When Sb2Se2Te (R3m) (under +2% of biaxial strain in the (0001) plane) is calculated with PBE+D3(BJ), the calculated gap between filled and empty levels is 0.089 eV. When a (112̄0)-oriented surface of silver cobalt oxide (AgCoO₂) (R3̄m, no. 166) (4.3 Å film) is calculated with r²SCAN, the calculated band gap is 0.2 eV. When a sheet of Ga8Te3SeS4 is calculated with HSE06@PBE, the calculated band gap is 1.9 eV. When a neutral Ti vacancy in TiIrO4 (Cmmm) (24-atom cell, from the pure elements) is calculated with r²SCAN (remark: doubtful: it includes the strain energy of another functional's geometry), the formation energy is 10.9 eV. When CSi₃(112̄0) (P3m1, no. 156) (3.4 Å film) is calculated with PBE, the mean distance to the nearest neighbour is 1.911 Å, the distance between the film's outermost nuclei is 2.721 Å and the shortest distance between two atoms is 1.770 Å. When ordered RbCl₀.₅I₀.₅(110) (P4/mmm, no. 123) (14.6 Å film) is calculated with r2SCAN+rVV10, the calculated smallest direct gap is 4.268 eV. We ran r²SCAN on the Fᵢ⁰ defect in Mo₃ReS₇Te (P3m1, no. 156) (36-atom cell) and found that its density of states within about 0.4 eV of the Fermi level is 0.127 states/eV per atom. When Sn₄C₃Ge (P3m1, no. 156) is calculated with PBEsol, the density of states within about 0.2 eV of the Fermi level is 0.227 states/eV per atom. We ran PBEsol on ZrPdSn(110) (F4̄3m, no. 216) (11.2 Å film) and found that its mean distance to the nearest neighbour is 2.678 Å, its distance between the film's outermost nuclei is 9.232 Å and its shortest distance between two atoms is 2.624 Å. When a neutral In vacancy in GaInAsSb (R3m) (28-atom cell, from the pure elements) is calculated with PBE (remark: doubtful), the formation energy is 3.0 eV. When SnGe2O6 (C2) is calculated with PBEsol, the density is 4.524 g/cm³, the lattice constant a is 9.108 Å, the lattice constant b is 4.940 Å, the lattice constant c is 5.872 Å, the β of the conventional cell is 90.11 ° and the mean distance from Sn to its 4 nearest neighbours is 1.954 Å. When ordered ZnS₀.₈Se₀.₂ (Cm, no. 8) is calculated with PBE, the lattice constant a is 6.737 Å, the lattice constant b is 3.890 Å and the lattice constant c is 16.07 Å. We ran PBE on rocksalt lutetium monosulfide(110) (Fm3̄m, no. 225) (7.5 Å film) (remark: doubtful) and found that its density of states within about 0.2 eV of the Fermi level is 0.451 states/eV per atom. We ran r2SCAN0 on the Si_As defect in Al₃NAs₂ (I4̄m2, no. 119) (1 in 10) and found that its calculated gap between filled and empty levels is 0.000 eV. We ran LDA on Ti₃SiC₄ (P4̄3m, no. 215) (remark: doubtful: it includes the strain energy of another functional's geometry) and found that its energy of mixing from SiC and TiC in the F-43m structure is 135.7 meV/atom. We ran PBE+D3(BJ) on 1T-tin diselenide and found that its volume is 25 Å³ per atom. As measured, it has a volume of 25.64 Å³/atom (diffraction). When ordered Cs₀.₅Li₁.₅S (P3̄m1, no. 164) is calculated with PET-OMat-S (machine-learned potential), the formation energy is -1.0 eV per atom. We ran PBEsol+D3(BJ) on a sheet of InGa3Se4 (P21/m) (3 layers) (remark: doubtful) and found that its ionization energy is 5.1 eV. When a (111)-oriented surface of copper (Cu) (8.4 Å film) is calculated with r2SCAN+D3(BJ), the density of states within about 0.2 eV of the Fermi level is 0.328 states/eV per atom. When BaNCSCl(010) (P2₁/m, no. 11) (7.0 Å film) is calculated with r²SCAN, the mean distance to the nearest neighbour is 1.969 Å, the distance between the film's outermost nuclei is 5.254 Å and the shortest distance between two atoms is 1.177 Å. When a neutral Na vacancy in NaTlO2 (R-3m) (28-atom cell, from the pure elements) is calculated with r²SCAN, the formation energy is 4.4 eV. We ran HSE06@PBE on a two-dimensional crystal of beryllium chloride (BeCl₂) (P3̄m1, no. 164) (3 layers) and found that its electron affinity is 1.2 eV. When ordered In₀.₇₅Ga₀.₂₅Se (Pm, no. 6) is calculated with PBE+D3(BJ), the lattice constant a is 6.882 Å, the lattice constant b is 3.964 Å, the lattice constant c is 8.521 Å, the density is 5.413 g/cm³, the mean distance to the nearest neighbour is 2.586 Å and the β of the conventional cell is 105.6 °. When the N_O defect (site 2 of 2) in ScGa₂AlO₆ (R3, no. 146) (8.33% N) is calculated with PBEsol, the calculated widest gap near the Fermi level is 2.803 eV and the calculated gap between filled and empty levels is 0.424 eV.